When HfGe2 (Cmcm) is measured, the volume is 18.03 Å³/atom (diffraction). We ran DFT (r2SCAN) on C49 HfGe2 and found that its volume per atom is 17.7 Å3/atom.